Simulation summary

Formula & Space group & Method & Remark & Highest zone-center phonon frequency [cm⁻¹] & lab value \\
\hline
FeBa₂F₆ & I4/mmm & SevenNet-0 (machine-learned potential) & without LO-TO splitting & 432 & - \\
In₆Ca₂SiGe & Amm2 & PET-OMat-S (machine-learned potential) & without LO-TO splitting & 286 & - \\
B₆As₅Sb & Pm & GFN1-xTB (tight binding) & without LO-TO splitting & 741 & - \\
UNa₂O₄ & Cmmm & hybrid DFT (HSE06) & without LO-TO splitting & 727 & - \\
C10H4F2O2Se & Pnma & rVV10 & without LO-TO splitting & 3183 & - \\
Nb₅C₄N & R3̄m & hybrid DFT (HSE06) & without LO-TO splitting & 666 & - \\
Ru₆Nb₂Ta₃Ni & P4mm & DFT (PBEsol) & without LO-TO splitting & 230 & - \\
NbCs₃O₈ & I4̄2m & MACE-MPA-0 (machine-learned potential) & without LO-TO splitting & 818 & highest zone-centre phonon 835 cm⁻¹ (powder, room-temperature Raman) \\
Cd₄S₃Te & Pm & DFT (PBEsol) & without LO-TO splitting & 283 & - \\
TaNbAs2 & Imm2 & vdW-DF2 & without LO-TO splitting & 234 & - \\
ScLi₃As₂ & P3̄m1 & hybrid DFT (HSE06) & without LO-TO splitting & 476 & - \\
AgScBa₂O₄ & P4/mmm & SevenNet-0 (machine-learned potential) & without LO-TO splitting & 549 & - \\